Task: estimate the PBEsol result for orthorhombic Y5ScGa2O2 in No. 38.
Answer: volume 19.7 Å³/atom

Task: estimate the SCAN+rVV10 result for hexagonal CsAcSe2 in No. 194.
Answer: volume 38.0 Å³/atom

Q: What does LDA give for orthorhombic Cd2La3YO8 in No. 38?
A: The volume is 14.8 Å³/atom.

Q: What does PBEsol give for orthorhombic Cu2GeS3 in No. 44 (at p = 10 GPa)?
A: The volume is 16.5 Å³/atom.

Task: estimate the PET-OMat-S (machine-learned potential) result for wurtzite GeC in No. 186 (biaxially strained by -0.75% in the (0001) plane).
Answer: volume 12.0 Å³/atom

Task: estimate the r2SCAN result for TiPt3Zn2 in P4/mmm.
Answer: volume 14.6 Å³/atom

Q: What does MACE-MPA-0 (machine-learned potential) give for tetragonal NpRh2Ge2 in No. 139 (ε_[001] = +3%, uniaxial)?
A: The volume is 18.1 Å³/atom.

As measured, unstrained VCo3 (P6/mmm) has a volume of 11.21 Å³/atom (diffraction).
Q: What does MEAM (force field) give for VCo3 in Pm-3m (+0.8% biaxial strain in the (001) plane)?
A: The volume is 11.3 Å³/atom.

Task: estimate the MACE-MPA-0 (machine-learned potential) result for rhombohedral CaCoNi2Ga4 in No. 166 (biaxially strained by -0.75% in the (10-10) plane).
Answer: volume 15.8 Å³/atom

Q: What does PET-OMAD-S (machine-learned potential) give for Ni3In2Se2 shandite (ε_[1-100] = +0.5%, uniaxial)?
A: The volume is 16.6 Å³/atom.

Task: estimate the MACE-MPA-0 (machine-learned potential) result for monoclinic La4IrO7 in No. 12 (at p = 4 GPa).
Answer: volume 15.1 Å³/atom

Q: What does PET-MAD-S 1.6 (machine-learned potential) give for orthorhombic Zr4TiTaN6 in No. 38 (biaxially strained by +1% in the (100) plane)?
A: The volume is 11.6 Å³/atom.

Q: What does TPSS give for cubic TiNb4Mo in No. 216?
A: The volume is 18.1 Å³/atom.

Experimentally, C4H12I4N2 (P-1) at ambient pressure has a volume of 14.74 Å³/atom (295 K, diffraction).
Q: What does r2SCAN give for triclinic C4H12I4N2 in No. 2 (at p = 3 GPa)?
A: The volume is 12.7 Å³/atom.

Task: estimate the SevenNet-0 (machine-learned potential) result for Zr3S in P6322 (remark: doubtful: it relaxed to a cell whose proportions differ from the given one's by over 8%).
Answer: volume 22.0 Å³/atom

Q: What does rVV10 give for hexagonal Ti4AlSiC2 in No. 187?
A: The volume is 13.6 Å³/atom.

Q: What does r2SCAN give for Ag3Cu3Pt in Cmcm (+0.5% biaxial strain in the (100) plane)?
A: The volume is 14.6 Å³/atom.

Task: estimate the HSE06 result for orthorhombic Ba4Mg4AsP3O2 in No. 38.
Answer: volume 22.6 Å³/atom

Q: What does r2SCAN give for monoclinic Pd8AuGe2 in No. 12 (biaxially strained by +1.5% in the (001) plane)?
A: The volume is 15.5 Å³/atom.

In experiments on unstrained CaH2 (Pnma), the volume is 12.23 Å³/atom (293 K, diffraction).
Q: What does BLYP+D3 give for CaH2 in Fm-3m (+1% biaxial strain in the (001) plane)?
A: The volume is 13.4 Å³/atom.

Q: What does PET-OMat-S (machine-learned potential) give for rhombohedral CaUO4?
A: The volume is 13.0 Å³/atom.

Q: What does r2SCAN give for hexagonal RbY2TlSe4 in No. 187 (biaxially strained by +2% in the (11-20) plane)?
A: The volume is 30.7 Å³/atom.

Q: What does rev-vdW-DF2 give for BiAs2InSe2Te4 in Pm (-1.5% biaxial strain in the (001) plane)?
A: The volume is 28.6 Å³/atom.

Task: estimate the PBEsol result for orthorhombic Be2GeSiAs4 in No. 42.
Answer: volume 19.3 Å³/atom

In the lab, Se (P21/c) at ambient pressure shows a volume of 30.28 Å³/atom (diffraction).
Q: What does SCAN+rVV10 give for Se in R-3m (at 8 GPa)?
A: The volume is 21.4 Å³/atom.

Q: What does MACE-MPA-0 (machine-learned potential) give for NiPdZn10 in Imm2 (+2.25% uniaxial strain along [010])?
A: The volume is 14.1 Å³/atom.

Q: What does r2SCAN give for orthorhombic TaTiCo2 in No. 47 (ordered variant in Pmmm)?
A: The volume is 14.0 Å³/atom.

Q: What does PBEsol give for monoclinic InAl3N3As in No. 8?
A: The volume is 16.4 Å³/atom.

Q: What does PBEsol give for Na2SnBrI3 in I4mm (at 3 GPa)?
A: The volume is 36.0 Å³/atom.

Task: estimate the PBEsol result for tetragonal Y2CoNi4Si3 in No. 115 (at p = 2 GPa).
Answer: volume 14.2 Å³/atom

Q: What does r2SCAN+rVV10 give for tetragonal Co8Pt in No. 139?
A: The volume is 11.3 Å³/atom.

In experiments on CsO3I (R3m), the volume is 20.37 Å³/atom (296 K, diffraction).
Q: What does PET-OMAD-S (machine-learned potential) give for CsO3I in R3m?
A: The volume is 19.5 Å³/atom.